Computed values

When FePt (L1_0, P4/mmm) is measured, the saturation moment per atom is 1.7 μB (approximate value, magnetometry). With r2SCAN, we obtain for iron platinum (FePt) (Fddd, No. 70) a magnetic moment per atom of 1.79 μ_B/atom.
With PBEsol, we obtain for RbLaPbF₆ (P3, No. 143) (keeping the CsLaPbF₆ lattice) (remark: without LO-TO splitting) a highest phonon wavenumber at q = 0 (without LO–TO splitting) of 371 cm^-1.
Calculations on Na₂TaNbO₆ (Imm2, No. 44) with PBEsol (remark: doubtful) yield an orientationally averaged effective hole mass (harmonic average) of 1.638 m₀.
Calculations on NaN3 (C2/m) with evGW@r2SCAN yield a calculated band-gap energy of 8.67 eV.
Calculations on Ta₈Co₃Si (P422, No. 89) with HSE06 yield a DOS within ~0.4 eV of EF of 0.643 states/eV per atom, a shear modulus (VRH average) of 93.05 GPa, a Young's modulus E in the Hill approximation of 246.9 GPa, a highest Γ-point phonon frequency of the simulation cell of 408.0 cm^-1, an energy of mixing ΔE_mix (reference states: Ta₂Si and Ta₂Co, both in space group I4/mcm) of -2.645 meV/atom and a polycrystalline Poisson's ratio ν (Hill average) of 0.327.
Calculations on ZrTiSi₂ (Pmn2₁, No. 31) with PBEsol yield a ΔHf of -0.92 eV/atom.
Calculations on Sc₄Al₃N₇ (R3m, No. 160) with HSE06 yield a calculated lowest direct bandgap of 2.555 eV.
With r2SCAN, we obtain for AlTaO4 (P2/c) (on the lattice of AlVO4) an εs of 17.3.
Calculations on LaCu₄In₂ (I4/mmm, No. 139) with PBEsol yield a DOS within ~0.2 eV of EF of 0.354 states/eV per atom.
In experiments on AgNCO (Cmcm), the optical gap is 4.0 eV (optical). With RS-DDH, we obtain for AgNCO (Cmcm) a calculated band-gap energy of 3.99 eV.
With HSE06, we obtain for TaW₂ (Cmme, No. 67) a DOS within ~0.2 eV of EF of 0.450 states/eV per atom.
With HSE06+D3(BJ), we obtain for Nb2TiSnS8 (P-1) (-1.5% uniaxial strain along [001]) a DOS within ~0.4 eV of EF of 0.342 states/eV per atom, a strain energy Es of 1.659 meV/atom and a σ_uniaxial (tensile > 0) of -1.872 GPa.
With SevenNet-l3i5 (machine-learned potential), we obtain for CaLa₂PtO (P4/mmm, No. 123) a wavenumber of the lowest-lying optical phonon at the Brillouin zone centre (negative if imaginary) of -33.63 cm^-1.
With PBEsol, we obtain for PdZrF₆ (R3̄, No. 148) a mean atomic volume of 17.4 Å³ per atom.
With LDA, we obtain for LiScPd₂ (P4/mmm, No. 123) a mean atomic volume of 14.5 Å³ per atom.
Calculations on CdHg₄Se₂Te₃ (I4̄m2, No. 119) with PBEsol yield a mean atomic volume of 32.1 Å³ per atom.
With PBEsol, we obtain for InGa₆P₇ (R3m, No. 160) (external pressure of 2 GPa) a wavenumber of the lowest-lying optical phonon at the Brillouin zone centre (negative if imaginary) of 39.29 cm^-1.
With r2SCAN, we obtain for CoNi5 (P-62m) a single-crystal elastic constant C13 of 137.4 GPa, a single-crystal elastic constant C33 of 394.3 GPa, a single-crystal elastic constant C44 of 68.69 GPa, a maximum spin magnetic moment on a single atom of 2.067 μ_B, a polycrystalline Poisson's ratio ν (Hill average) of 0.323 and a speed of sound (longitudinal, polycrystalline) of 6.109 km/s.
With HSE06, we obtain for IrRuCuAl (F-43m) (remark: doubtful: it includes the strain energy of another functional's geometry) a ΔHf of -0.26 eV/atom.
With r2SCAN, we obtain for Ni₄TeS₃ (Pm, No. 6) (remark: doubtful: it includes the strain energy of another functional's geometry) a ΔHf of -0.36 eV/atom.
Calculations on V2BC (Amm2) (on the lattice of Ti2BC) with LDA yield a DOS within ~0.2 eV of EF of 0.633 states/eV per atom and an average Fermi velocity of 3.359 10⁵ m/s.
With r2SCAN, we obtain for TiIrP (P6̄2m, No. 189) a mean atomic volume of 13.9 Å³ per atom.
Calculations on Hf₃VN₄ (Pmm2, No. 25) with OFR2 (remark: doubtful: it includes the strain energy of another functional's geometry) yield a ΔHf of -1.72 eV/atom.
With HISS+SOC, we obtain for Pt2B (P63/mmc) (+1.5% biaxial strain in the (0001) plane) a DOS within ~0.2 eV of EF of 0.454 states/eV per atom, a strain energy Es of 6.060 meV/atom and a mean in-plane stress (negative in compression) of 5.133 GPa.